* NaCl-type GaP, at 1.5 GPa: GFN1-xTB (tight binding) volume 18.3 Å³/atom [experiment: GaP (F-43m) at ambient pressure: volume 20.24 Å³/atom (diffraction)]
* SnZrBa₂O₆ (space group Fm3̄m), at 6 GPa: CHGNet 0.3.0 (machine-learned potential) volume 14.4 Å³/atom
* SnZr₃Ba₄O₁₂ (space group P4/mmm), -2% biaxial strain in the (001) plane: rigid-ion Morse (force field) volume 14.2 Å³/atom
* Gd3Sm2Si10 (space group P6/mmm): PBE+U volume 19.8 Å³/atom
* double perovskite TiCa₂SiO₆, -1.2% uniaxial strain along [001]: PET-OMat-S (machine-learned potential) volume 10.4 Å³/atom [experiment: unstrained TiCa2SiO6 (Fm-3m): volume 10.17 Å³/atom (diffraction)]
* NaSnP (space group P63mc), +3% biaxial strain in the (10-10) plane: AM05 volume 26.7 Å³/atom
* Cu₂Rb₂Cl₃Br₃ (space group Cm), -1% uniaxial strain along [100]: CHGNet 0.3.0 (machine-learned potential) volume 27.9 Å³/atom
* CrMo₂NbN₄ (space group P2/m), +1.5% uniaxial strain along [100]: PET-OMat-S (machine-learned potential) volume 10.0 Å³/atom